Calculated properties

Task: estimate the DFT-r2SCAN result for CaAlLaAg (P4mm).
Answer: Drude plasma energy (mean over directions) 2.752 eV, Drude plasma energy (in the basal plane) 3.175 eV, Drude plasma energy (along c) 1.599 eV, resistivity times mean free path, ρλ (mean over directions) 27.11 10⁻¹⁶ Ω m², resistivity times mean free path, ρλ (in the basal plane) 20.50 10⁻¹⁶ Ω m² and resistivity times mean free path, ρλ (along c) 76.52 10⁻¹⁶ Ω m²

Task: estimate the SevenNet-0+D3(BJ) (machine-learned potential) result for Zn$_{2}$HfSnO$_{6}$ (R3).
Answer: volume 11.7 Å³ per atom

Q: What does HSE12s give for Ge3C (P-3m1)?
A: The lowest optical phonon at the zone centre (negative if imaginary) is 46.35 cm⁻¹.

Task: estimate the DFT-HSE06 result for La$_{3}$AuS$_{6}$ (P$\bar{1}$) (-3.6% biaxial strain in the (001) plane).
Answer: lattice constant a 4.399 Å, lattice constant b 6.603 Å, lattice constant c 8.911 Å, density 5.306 g/cm³, mean distance to the nearest neighbour 2.579 Å and shortest distance from S to its first shell of neighbours 2.347 Å

Q: What does vdW-DF-cx give for InCu$_{4}$Sn (F$\bar{4}$3m)?
A: The density of states within about 0.2 eV of the Fermi level is 0.234 states/eV per atom.

Task: estimate the PET-OMat-S (machine-learned potential) result for Sr2CdBiSb (Cmc21) (remark: without LO-TO splitting).
Answer: highest zone-center phonon 143 cm⁻¹

Q: What does r2SCAN+D3(BJ) give for Sr2GeS4 (P21/m)?
A: The mean electronic relative permittivity is 4.548 and the long-wavelength refractive index (mean over directions) is 2.133.

Q: What does rVV10 give for CrCuSi2Te6 (R3)?
A: The formation energy is -0.02 eV per atom.

Task: estimate the mBJ result for Li$_{2}$PbGeS$_{4}$ (I$\bar{4}$2m).
Answer: computed band gap 3.03 eV
In the lab, Li2PbGeS4 (I-42m) shows an optical gap of 2.41 eV (reported as an indirect gap, at an unstated temperature).

Task: estimate the DFT-HSE06 result for Nb$_{2}$PtNi (P4/mmm).
Answer: bulk modulus 229 GPa

Q: What does DFT-r2SCAN give for CaAg$_{3}$Ga$_{2}$ (Cmmm)?
A: The phonon-limited resistivity at 300 K is 17.6 μΩ cm.

Q: What does DFT-PBEsol give for ZrGaTl$_{2}$ (I4/mmm) (remark: without LO-TO splitting)?
A: The highest zone-center phonon is 166 cm⁻¹.

Q: What does DFT-PBEsol give for BeCd$_{4}$Se$_{5}$ (I$\bar{4}$)?
A: The elastic Debye temperature is 215.2 K.

Q: What does DFT-PBEsol give for InGaSb$_{2}$ (P2/m) (on the lattice of InAuSb2) (remark: doubtful)?
A: The mean Fermi velocity is 8.497 10⁵ m/s.

Task: estimate the SevenNet-l3i5 (machine-learned potential) result for LaWN$_{3}$ (Pmc2$_{1}$).
Answer: volume 13.3 Å³ per atom

Task: estimate the PET-OMat-S (machine-learned potential) result for Ni$_{3}$Sb (Pm$\bar{3}$m).
Answer: lowest optical phonon at the zone centre (negative if imaginary) 140.8 cm⁻¹

Q: What does DFT-PBEsol give for Cd3ZnO4 (Pm) (+3.6% shear strain between [001] and [010]) (remark: without LO-TO splitting)?
A: The highest zone-center phonon is 496 cm⁻¹.

Task: estimate the DD-RSH-CAM result for Zn$_{2}$HfTiN$_{4}$ (P2/m).
Answer: computed band gap 2.04 eV

Q: What does PBEsol+SOC give for WCu$_{2}$Ni (P4/mmm) (on the lattice of WRu2Ni)?
A: The magnetic moment is 0.49 μB per atom.

Q: What does DFT-r2SCAN give for In$_{3}$GaSb$_{2}$As$_{2}$ (P3m1)?
A: The lowest optical phonon at the zone centre (negative if imaginary) is 28.80 cm⁻¹, the mean lattice thermal conductivity at 300 K is 6.889 W/(m K), the lattice thermal conductivity across the c axis at 300 K is 7.320 W/(m K), the lattice thermal conductivity along the c axis at 300 K is 6.025 W/(m K) and the mean lattice thermal conductivity at 300 K with a single isotope of each element is 6.915 W/(m K).

Q: What does DFT-PBEsol give for AlPO$_{4}$ (I$\bar{4}$)?
A: The shear modulus (Hill average) is 21.17 GPa, the Young's modulus (Hill average) is 46.07 GPa, the elastic constant C11 is 64.30 GPa, the elastic constant C12 is -28.54 GPa and the elastic constant C13 is 12.17 GPa.
Experiment gives AlPO4 (berlinite, P3121) a shear modulus of 33 GPa (single crystal, 298 K, isotropic average).

Q: What does DFT-r2SCAN give for TaNbW$_{4}$Mo$_{2}$ (P$\bar{4}$m2)?
A: The lattice constant a is 4.514 Å, the lattice constant c is 6.377 Å, the density is 15.35 g/cm³ and the mean distance to the nearest neighbour is 2.763 Å.

Task: estimate the AM05 result for Ba$_{2}$Sb (Fm$\bar{3}$m) (on the lattice of Ba2As).
Answer: density of states within about 0.2 eV of the Fermi level 0.832 states/eV per atom and mean Fermi velocity 3.245 10⁵ m/s

Task: estimate the DFT-PBEsol result for Na$_{2}$TeO$_{4}$ (I4/mmm) (remark: without LO-TO splitting).
Answer: highest zone-center phonon 742 cm⁻¹

Task: estimate the DFT-PBEsol result for Sb2S2Se (Pnnm).
Answer: highest zone-centre vibration of the computed cell 241.5 cm⁻¹

Task: estimate the PET-OMat-S (machine-learned potential) result for Cs$_{2}$HfBr$_{5}$I (I4mm) (+2% uniaxial strain along [110]).
Answer: energy relative to the unstrained cell 0.420 meV/atom and uniaxial stress, positive in tension 0.165 GPa

Task: estimate the PBEsol+SOC result for Ag$_{2}$FeBr$_{4}$ (Cmmm).
Answer: density of states within about 0.4 eV of the Fermi level 0.463 states/eV per atom, largest spin moment on one atom 3.477 μB and largest orbital moment on one atom, in size 0.133 μB

Q: What does DFT-HSE06 give for HgO (I4/m) (on the lattice of CdO)?
A: The computed smallest direct gap is 2.624 eV.

Q: What does DFT-HSE06 give for InGa2BP4 (R3m)?
A: The formation energy is -0.20 eV per atom.

Task: estimate the HISS result for NaCl-type GaTe (+2.25% shear strain between [001] and [110]).
Answer: density of states within about 0.2 eV of the Fermi level 0.372 states/eV per atom, mean Fermi velocity 12.01 10⁵ m/s, energy relative to the unstrained cell -0.492 meV/atom and shear stress -0.035 GPa

Q: What does MACE-MPA-0 (machine-learned potential) give for Ba$_{3}$In$_{4}$O$_{9}$ (R$\bar{3}$)?
A: The volume is 16.1 Å³ per atom.

Q: What does r2SCAN+rVV10 give for NiPt$_{3}$Al (Cm)?
A: The volume is 13.9 Å³ per atom.